| Crystal | Space group | Case | Method | Theoretical bandgap energy [eV] | experimental value |
|---|---|---|---|---|---|
| Pb2SeTe | Pmc21 | (110) surface, 12.7 Å film | GGA-PBEsol | 0.60 | bulk PbSe0.5Te0.5 (alloy, Fm-3m): band gap 0.3 eV (300 K, optical gap) |